| Compound | Symmetry | Functional | Remark | Result | lab value |
|---|---|---|---|---|---|
| Ti3B2 | P4/mbm | r2SCAN meta-GGA | - | largest local moment 0.87 Bohr magnetons; saturation magnetisation μ_0M_s 0.00 T; abs((N_↑ − N_↓)/(N_↑ + N_↓)) at EF 0.0 %; magnetic energy difference ΔE = E_other − EFM (lowest-energy other order) -9 meV per magnetic atom | - |
| CsK2VS4 | P-4 | r2SCAN+rVV10 | - | ρ 2.68 g/cm3; energy above the convex hull of competing phases 74 meV/atom; cohesive energy 3.82 eV per atom | - |
| PbCu2O2 | C2/c | DD-r2SCANH with spin-orbit coupling | - | calculated bandgap energy 1.5 eV | band gap 1.7 eV (powder, optical measurement) |
| Tm2S3 | R-3 | DFT (PBEsol) | - | Hubbard-I f-to-conduction-band excitation energy 5.9 eV | - |
| MnMoF6 | R-3 | r2SCAN meta-GGA | - | volume per atom 14 Å³/atom | - |
| KFeSe2 | I-42d | r2SCAN+rVV10 | - | magnetic moment per atom 0.0 μB per atom | - |
| CdPdF6 | R-3 | r2SCAN+rVV10 | - | volume per atom 13 Å³/atom | volume 13.40 Å³/atom (diffraction) |
| Zn2TeCl2 | P212121 | HSE06 hybrid DFT | - | calculated bandgap energy 3.6 eV | - |
| BaY2NiO5 | Immm | r2SCAN+U | - | ρ 6.11 g/cm3; energy above the convex hull of competing phases 9 meV/atom | - |
| YFe5PS3 | Pm | r2SCAN meta-GGA | the magnetic order is undecided | largest local moment 2.96 Bohr magnetons; saturation magnetisation μ_0M_s 0.00 T; abs((N_↑ − N_↓)/(N_↑ + N_↓)) at EF 0.0 %; magnetic energy difference ΔE = E_other − EFM (lowest-energy other order) -2.2 meV per magnetic atom | - |
| Ni4CrCl10 | C2/m | a test of r2SCAN+U+rVV10's magnetic order (no splitting calculated) | - | mean altermagnetic spin-splitting energy calculated with the HSE06 hybrid functional 0.000 eV | - |
| KLaS2 | P3m1 | DFT (PBE) | - | magnetic moment per atom 0.0 μB per atom | - |
| CsSrSb | P4/nmm | DFT (PBE) | - | volume per atom 49 Å³/atom | - |
| CsP | P212121 | HSE06 hybrid DFT | - | calculated bandgap energy 1.5 eV | - |
| HfTi2N3Cl3 | Pmmn | r2SCAN+rVV10 | - | bulk modulus B 48 GPa | - |
| LiTa3H8 | Pm-3m | r2SCAN meta-GGA | - | ΔEf -0.2 eV per atom | - |